r²SCAN run on Sr2Nb2O7 (Cmcm) finished: average volume per atom = 14.0 Å³ per atom [experiment: Sr2Nb2O7 (Cmc21): volume 13.58 Å³/atom (diffraction)]